We ran r²SCAN+D3(BJ) on Li3Al2 [R-3m, no. 166] and found that its computed band gap is 0.00 eV.

When MnFePtNi [Pmmm, no. 47] (+2.4% (010) biaxial strain, out-of-plane dimension fixed) is calculated with GGA-PBE, the computed band gap is 0.00 eV.

When Nb5MoN6 [P-6m2, no. 187] ((0001) biaxial strain, ε = +1.6%) is calculated with GGA-PBE, the computed band gap is 0.00 eV.

When rock-salt lead monoselenide [Fm-3m, no. 225] (initial structure: rock salt) is calculated with GW (G0W0@PBE), the computed band gap is 0.57 eV. In experiments on PbSe (Fm-3m), the band gap is 0.27 eV (powder, diffuse reflectance).